wurtzite BN, -2.4% biaxial strain in the (10-10) plane / r²SCAN / calculated energy band gap: 5.59 eV [experiment: unstrained BN (phase not stated): band gap = 6.4 eV (300 K, indirect)]
ordered Mg0.5Zn0.5S (P-4m2, tetragonal) / PBEsol / max. Γ phonon freq. (computed cell): 355.8 cm-1 / mixing energy relative to ZnS and MgS in the F-43m structure: 14.82 meV per atom
zinc-blende ZnSe (F-43m) / LDA / hole effective mass (harmonic mean over directions): 0.224 m0 [experiment: hole mass = 0.6 m_e (density-of-states)]
LaScO3 (P-6m2), at 1.5 GPa / B3LYP / calculated energy band gap: 3.30 eV [experiment: LaScO3 (Pnma) at ambient pressure: band gap = 6.0 eV (onset of optical conductivity)]
half-Heusler MgNiSb (F-43m) / PET-OMAD-S (machine-learned potential) / longitudinal wave speed c_L in a polycrystal: 4.922 km/s / aggregate shear-wave velocity V_S: 2.755 km/s / Θ_D (elastic): 347.7 K
L12 YPd3 (Pm-3m) / LDA / bulk modulus B: 162 GPa
zinc blende AlP (F-43m, cubic), +1% uniaxial strain along [001] / PBE / hole effective mass (harmonic mean over directions): 0.346 m0 / strain-induced change in total energy: 0.549 meV per atom / applied uniaxial stress (σ > 0 for tension): 0.872 GPa
Cu3Au-type NbIr3 / PBE / electronic DOS in a window of about ±0.2 eV centered on the Fermi energy: 0.401 states/eV per atom / mean magnitude of the group velocity on the Fermi surface: 5.961 10⁵ m/s
Mo3ZrN4 (molybdenum zirconium nitride) (P-6m2, hexagonal) / SevenNet-0 (machine-learned potential) (remark: without LO-TO splitting) / ω_max(Γ): 591 cm-1
AlB2-type ScB2 / PBEsol / Θ_D (elastic): 1124 K [experiment: Debye temperature = 1020 K (AlB2 type)]
GaAl3As4 (P-43m) / PBEsol / calculated E_g (direct): 1.223 eV [experiment: Ga0.25Al0.75As (alloy, F-43m): smallest direct gap = 2.42 eV (300 K, Schottky barrier photoresponse)]
rock salt SnTe, at 6 GPa / PBEsol / Voigt–Reuss–Hill shear modulus: 36.38 GPa / Young's modulus (Voigt–Reuss–Hill average): 93.65 GPa / c11: 204.9 GPa / c12: 7.43 GPa / c44: 15.79 GPa / VRH Poisson's ratio: 0.287 [experiment: SnTe (Fm-3m) at ambient pressure: shear modulus = 20.8 GPa (isotropic average of measured elastic constants), Young's modulus = 51.2 GPa (ultrasonic pulse echo), C11 = 109.3 GPa (298 K), C12 = 7.5 GPa (298 K), Poisson's ratio = 0.267 (isotropic average of measured elastic constants); SnTe (rock salt, Fm-3m) at ambient pressure: C44 = 11.33 GPa (300 K)]
Ta-Rh-Co-Al compound TaRhCoAl (P4mm, tetragonal) / MACE-MPA-0 (machine-learned potential) / bulk modulus B: 219 GPa
PbSnSe2 (R-3m) / PBE / formation energy from the elements: -0.49 eV atom⁻¹
MgO (Fm-3m), +0.8% uniaxial strain along [001] / PBE+D3 / hole effective mass (harmonic mean over directions): 0.869 m0
body-centered cubic Ag / MS2 (remark: doubtful: it includes the strain energy of another functional's geometry) / ΔE vs. FCC: 40.91 meV per atom
NaNCO (R3m), at 2.5 GPa / PBEsol / atomic volume: 13.1 Å^3/atom [experiment: NaNCO (R3m) at ambient pressure: volume = 13.93 Å³/atom (diffraction)]
B20 PtAl (P2_13, cubic), at 5 GPa / PET-OMAD-S (machine-learned potential) / longitudinal wave speed c_L in a polycrystal: 4.885 km/s / aggregate shear-wave velocity V_S: 2.449 km/s / Θ_D (elastic): 339.0 K
zinc blende BP, -3% uniaxial strain along [111] / revPBE / atomic volume: 11.5 Å^3/atom [experiment: unstrained BP (F-43m): volume = 11.68 Å³/atom (diffraction)]
cubic ZnTe, +1.5% biaxial strain in the (001) plane / PBEsol / aggregate shear-wave velocity V_S: 2.053 km/s / Θ_D (elastic): 223.9 K [experiment: unstrained ZnTe (F-43m): Debye temperature = 225.3 K (from elastic constants, ultrasonic elastic constants at low temperature)]
CaMg2SbAs (P3m1), 1 + 1 superlattice / PBEsol / mean κ_lat (T = 300 K): 3.630 W/mK / 300 K lattice thermal conductivity (LTC) transverse to the c axis: 3.755 W/mK / κ_ph ∥ c at 300 K: 3.380 W/mK / average κ_L at 300 K (isotopically pure): 3.658 W/mK
rutile MgF2 / PET-OMat-S (machine-learned potential) / mean κ_lat (T = 300 K): 17.82 W/mK / 300 K lattice thermal conductivity (LTC) transverse to the c axis: 14.78 W/mK / κ_ph ∥ c at 300 K: 23.91 W/mK / average κ_L at 300 K (isotopically pure): 18.08 W/mK [experiment: thermal conductivity = 14.7 W/(m K) (ceramic, 300 K, hot pressed), thermal conductivity = 21 W/(m K) (single crystal, in the basal plane), thermal conductivity = 0.21 W/(cm K) (single crystal, along c, at 273 or 293 K)]
B1 SrTe, +0.8% biaxial strain in the (001) plane / GW (G₀W₀@PBE) / calculated energy band gap: 2.83 eV [experiment: unstrained SrTe (Fm-3m): smallest direct gap = 3.6 eV (optical spectroscopy)]
IrCuAl2 (P4/mmm), on the lattice of NiCuAl2 / PET-OMAD-S (machine-learned potential) / lowest zone-center optical phonon frequency (negative if imaginary): 143.8 cm-1
NiAs-type CoAs / PBEsol / product of resistivity and electron mean free path in the ab plane: 7.486 10⁻¹⁶ Ω m² / ρλ along the c-axis: 9.937 10⁻¹⁶ Ω m²
CsCl-type LuAu, -1.5% biaxial strain in the (001) plane / r²SCAN / phonon-limited in-plane resistivity ρ_ab at 300 K: 17.66 μΩ·cm / phonon contribution to the c-axis resistivity at 300 K: 17.50 μΩ·cm / λ: 0.472 / average distance an electron travels between collisions at 300 K: 6.490 nm
ordered ScZn0.5Cd0.5 (Fm-3m, cubic) / PBEsol / atomic volume: 19.7 Å^3/atom
CdSb2O6 (P-31m, trigonal) / HSE06@PBE / calculated E_g (direct): 3.608 eV
c-BAs, -0.75% uniaxial strain along [110] / PBEsol / lowest zone-center optical phonon frequency (negative if imaginary): 691.8 cm-1 / mean κ_lat (T = 300 K): 1181 W/mK / average κ_L at 300 K (isotopically pure): 1350 W/mK [experiment: unstrained BAs (zincblende, F-43m): thermal conductivity = 1300 W/(m K) (single crystal, 298 K)]
hexagonal WC (P-6m2) / AM05 / atomic volume: 10.3 Å^3/atom [experiment: volume = 10.38 Å³/atom (300 K, diffraction)]
Y-Ga compound YGa2 (P6/mmm, hexagonal) / r²SCAN / lattice parameter along the a axis: 4.173 angstrom / unit cell dimension c: 4.144 angstrom / ρ: 6.069 g cm⁻³ / average nearest-neighbour interatomic distance: 2.665 angstrom / minimum first-shell coordination distance d_min of Ga: 2.409 angstrom / longest Ga bond length in the first coordination shell: 2.409 angstrom [experiment: a = 4.197, c = 4.094 Å (polycrystal, powder X-ray diffraction)]
hexagonal HfB2 / LDA / electronic DOS in a window of about ±0.2 eV centered on the Fermi energy: 0.099 states/eV per atom / Voigt–Reuss–Hill shear modulus: 263.5 GPa / Young's modulus (Voigt–Reuss–Hill average): 600.7 GPa / c11: 644.0 GPa / c12: 76.33 GPa / c13: 142.2 GPa [experiment: shear modulus = 223 GPa (ceramic), Young's modulus = 500 GPa (polycrystal)]